Calculated properties

Crystal; Space group; System; Method; Remark; Result; experimental value
Cs2LiScCl6; R-3m; -; GGA-PBE; doubtful: it includes the strain energy of another functional's geometry; formation energy per atom -2.12 eV per atom; -
ordered Sn0.3Si0.7; R3m, #160; -; r2SCAN+rVV10; doubtful: the gap is so narrow that the bands may be inverted; electron effective mass 0.26 m0; -
Ag; R-3m, #166; -; GFN1-xTB (tight binding); without LO-TO splitting; ω_max(Γ) 143 1/cm; -
NiSi2; I4/mmm, #139; -; r²SCAN; -; formation energy per atom 0.11 eV per atom; NiSi2 (Fm-3m): formation enthalpy -0.299 eV/atom (298 K)
lonsdaleite (C); -; -; PET-OMAD-S (machine-learned potential); without LO-TO splitting; ω_max(Γ) 1281 1/cm; C (diamond, Fd-3m): highest zone-centre phonon 1332 cm⁻¹ (single crystal, Raman)
TiZrS3Se; P3m1, #156; -; PBE+D3(BJ); -; formation energy per atom -1.44 eV per atom; -
Ni3Sn-type Ti3In; -; -; rev-vdW-DF2; doubtful: it includes the strain energy of another functional's geometry; formation energy per atom -0.15 eV per atom; -
CuInSn2O6; Pmm2, #25; [001] axis strained uniaxially by +2.4%; MACE-MPA-0 (machine-learned potential); -; atomic volume 14.8 A^3/atom; -
PbTe; -; 2D sheet; GGA-PBEsol; without LO-TO splitting; ω_max(Γ) 144 1/cm; -
CsKHCl; P4mm, #99; [001] axis strained uniaxially by +2.4%; GW (G0W0 from PBE); -; calculated Eg 5.24 eV; -
4H-ZnS; -; (0001) in-plane biaxial strain of -4.5%; GGA-PBE; without LO-TO splitting; ω_max(Γ) 347 1/cm; unstrained ZnS (F-43m): highest zone-centre phonon 277.5 cm⁻¹ (16 K, Raman scattering)
LiZrPt2; Fm-3m, #225; under an applied pressure of 4 GPa; GGA-PBE; -; "electronic density of states near the Fermi level (within about 0.2 eV) 0.467 states/eV per atom; average electron speed at the Fermi level 7.561 10⁵ m/s"; -
ordered Mg2Si0.5Ge0.5; P4/mmm, #123; [100] axis strained uniaxially by -1.5%; GGA-PBE; -; "c 6.399 Å; volumetric mass density 2.548 g/cm³; avg. NN distance rNN 2.744 Å; minimum first-shell distance around Ge 2.750 Å; d_max from Ge to its first coordination shell 2.775 Å; average lateral strain 0.276 %"; -
KBeN; Cmce, #64; -; HSEsol; -; calculated lowest direct bandgap 2.777 eV; -
Li6BiAs; P4/mmm; -; GGA-PBE; -; "single-crystal elastic constant C13 25.26 GPa; single-crystal elastic constant C33 47.67 GPa; single-crystal elastic constant C44 45.66 GPa; Voigt-Reuss-Hill Poisson ratio ν_VRH 0.187; longitudinal acoustic velocity (polycrystalline average) 4.078 km s⁻¹; aggregate shear-wave velocity VS 2.531 km s⁻¹"; -
CoCuC2; Amm2; -; GGA-PBE; -; atomic volume 8.7 A^3/atom; -
La2Mn2O3Se2; I4/mmm, #139; AFM stacking of FM (101) layers; GGA-PBE; -; "largest single-site spin moment (m_max) 3.722 Bohr magnetons; energy relative to the FM-initialized state -258.9 meV per Mn atom"; La2Mn2O3Se2 (I4/mmm): ordered moment 4.147 μB (for Mn, 6 K, neutron powder diffraction)
Ba2TiSnO6; Fm-3m, #225; under an applied pressure of 3 GPa; r2SCAN+rVV10; -; calculated lowest direct bandgap 3.538 eV; -
Al5PAs4; Cm; -; r²SCAN; -; orientationally averaged effective hole mass (harmonic average) 0.290 m0; -
Li3Zr2Ir3B; R3m, #160; -; PET-OMat-S (machine-learned potential); -; formation energy per atom -0.43 eV per atom; -
LiPd; P-6m2; -1.5% biaxial strain in the (10-10) plane; GGA-PBEsol; without LO-TO splitting; ω_max(Γ) 439 1/cm; -
Fe2BiAsO6; Cmc21, #36; -; PBE+U; -; magnetic moment per atom 0.00 μB/atom; -
RuO2; P42/mnm, #136; -; LAK; doubtful: it includes the strain energy of another functional's geometry; formation energy per atom -1.33 eV per atom; formation enthalpy -72.8 kcal/mol, or -1.05 eV/atom (298 K)
o-ZrRuP; -; [001] axis strained uniaxially by +1%; GGA-PBEsol; -; "electronic density of states near the Fermi level (within about 0.4 eV) 0.562 states/eV per atom; strain energy 1.411 meV/atom; σ_uniaxial (tensile > 0) 2.861 GPa"; -
Ti3CoPd2Ge3; Amm2, #38; [001] axis strained uniaxially by +2%; PET-MAD-S 1.6 (machine-learned potential); -; atomic volume 14.9 A^3/atom; -
OsP2; Pnnm, #58; same cell size and shape as OsAs2; GW (G0W0 from LDA); -; calculated Eg 0.52 eV; unstrained OsP2 (Pnnm): band gap 1.13 eV (powder, 298 K, diffuse reflectance)
In6AlAs7; Cm, #8; [100] axis strained uniaxially by -0.8%; MACE-MPA-0 (machine-learned potential); -; "strain energy 0.206 meV/atom; σ_uniaxial (tensile > 0) -0.284 GPa"; -
ordered GaP0.75As0.25; Amm2, #38; -; GFN1-xTB (tight binding); -; atomic volume 22.8 A^3/atom; -
Ca4P2O; I4/mmm, #139; -; DFT-LDA; -; softest optical mode frequency at q = 0 (negative if unstable) 107.1 1/cm; -
Cd3Hg3S5Se; P3m1; -; MACE-MPA-0 (machine-learned potential); -; "single-crystal elastic constant C44 12.12 GPa; Voigt-Reuss-Hill Poisson ratio ν_VRH 0.366; longitudinal acoustic velocity (polycrystalline average) 3.340 km s⁻¹; aggregate shear-wave velocity VS 1.534 km s⁻¹; Debye temperature derived from elastic moduli 170.8 K"; -
Zr4AlIn; P-6m2; -; GGA-PBE; -; atomic volume 21.8 A^3/atom; -
NaIn; Pmmn, #59; -; GGA-PBEsol; -; atomic volume 26.3 A^3/atom; NaIn (Fd-3m): volume 24.63 Å³/atom (diffraction)